First-principles data

G0W0@HSE06 run on As₂Ba₂Se₅ in #4 finished: least direct gap by G0W0 from HSE06 = 2.12 eV, excess of the least direct gap over the band gap by G0W0 from HSE06 = 0.05 eV; vs observed: band gap 1.45 eV (monoclinic As2Ba2Se5 type, powder, diffuse reflectance)
G0W0@HSE06 run on Ge₂Se₃ in #14, start: HSE06 finished: least direct gap by G0W0 from HSE06 = 1.60 eV, excess of the least direct gap over the band gap by G0W0 from HSE06 = 0.11 eV